Calculated properties

crystal & symmetry & system & expt. & theory & remark & net magnetic moment μ [Bohr magnetons per atom] \\
\hline
MnNi3Zn4 & P4/mmm & - & - & WC & - & 0.35 \\
alpha-iron(II) sulfate & - & - & - & PBE & - & 0.67 \\
Fe2CoPt3NiRh & Pmm2, orthorhombic & superlattice period 1 + 1 & - & PBE & - & 1.27 \\
Mn3Fe3Sn2 & P-6m2, hexagonal & - & - & PBEsol & - & 1.39 \\
Cu2MnIn & Fm-3m & - & saturation moment per atom = 1 μB (moment per Mn) & PBEsol & - & 0.92 \\
VSSe & - & two-dimensional (2D) nanosheet, parallel bilayer, Se-on-V stacking & - & LDA (VWN) & - & 0.00 \\
Fe2CoPt3Rh2 & Pmm2, orthorhombic & - & - & PBEsol & - & 1.20 \\
CoPtNi & Imm2 & - & - & LDA (VWN) & - & 0.92 \\
FeCo2Ni & P3m1, trigonal & - & - & WC & - & 1.58 \\
CrPCl & - & sheet, two layers, turned 180°, P over P & - & HSE06 & - & 0.67 \\
FeCo2CSn & P4/mmm, tetragonal & - & - & PBEsol & - & 0.24 \\
FePtNi2 & Pmm2, orthorhombic & - & - & PBEsol & - & 1.17 \\
V2TaNbO8 & P-4m2, tetragonal & superlattice period 1 + 1 & - & PBE & - & 0.32 \\
TiClF & P6_3/mmc, hexagonal & - & - & LDA & doubtful & 0.25 \\
RuFe2 & Fmmm, orthorhombic & - & - & revTPSS & - & 1.95 \\
CeCu2SiGe & I4mm, tetragonal & - & - & PBEsol & - & 0.08 \\
VTe2 & - & sheet & - & LDA & - & 0.09 \\
rhombohedral bismuth ferrite & R3c, rhombohedral & - & BiFeO3 (perovskite): saturation moment per atom = 0.01 μB (in a saturating field, 5 K, weak ferromagnetism of canted antiferromagnet, epitaxial film, SQUID magnetometry) & AM05 & not the ground state & 0.65 \\
CoNiAg2Cu4 & P4/mmm, tetragonal & superlattice period 1 + 1 & - & RPBE & not the ground state & 0.20 \\
VMoSSeTe2 & P3m1, trigonal & superlattice period 2 + 2 & - & r2SCAN+rVV10 & - & 0.15 \\
CeYCu2Zn2P4 & Pm & 1 + 1 superlattice & - & r2SCAN & - & 0.09 \\
FeCoPt4Ni2 & Pmmm & 2 + 2 superlattice & - & PBEsol & - & 0.93 \\
FeBr2 (iron(II) bromide) & - & two-dimensional (2D) nanosheet, parallel bilayer, Br-on-Br stacking & - & PBE & - & 1.33 \\
Ta4MoWCo2 & P4/nmm & 2 + 2 superlattice & - & PBE & - & 0.26 \\
FeI2 (iron(II) iodide) & - & two-dimensional (2D) nanosheet, parallel bilayer, I-on-Fe stacking & - & LDA & - & 1.33 \\